DFT results

## BaSrZrSnO6 (space group I-4, No. 82)
r2SCAN meta-GGA results
calculated energy band gap: 4.39 eV

## BiSbTe4 (space group P-6m2, No. 187)
PBE+D3(BJ) results
ρ: 7.502 g cm⁻³
mean nearest-neighbor separation: 3.114 Å
lattice constant a: 4.058 Å
length of lattice vector c: 13.05 Å
mean bond length between the Sb site and its 6 nearest neighbours: 3.084 Å

## Zn3SSeTe (space group P3m1, No. 156)
HSE06@PBE results
calculated energy band gap: 1.12 eV

## TiN, ε_[111] = +1.6%, uniaxial
DFT (PBE) results
V/N: 9.7 Å³/atom
experimental value: unstrained TiN (Fm-3m): volume 9.51 Å³/atom (diffraction)